Task: estimate the DFT (PBEsol) result for hcp Ag [P6$_3$/mmc, #194] (under biaxial strain of -1.5% in the (0001) plane).
Answer: lattice constant a 2.828 angstrom, unit-cell parameter c 4.738 angstrom, calculated density 10.92 g/cm³, average nearest-neighbour interatomic distance 2.828 angstrom, shortest Ag nearest-neighbour distance 2.828 angstrom and longest Ag–neighbour distance in the first coordination sphere 2.877 angstrom
In experiments on unstrained Ag (Fm-3m), the density is 10524 kg/m³ (298 K, 99.9% Ag). In experiments on unstrained Ag (P63/mmc), a = 2.93, c = 4.79 Å (diffraction).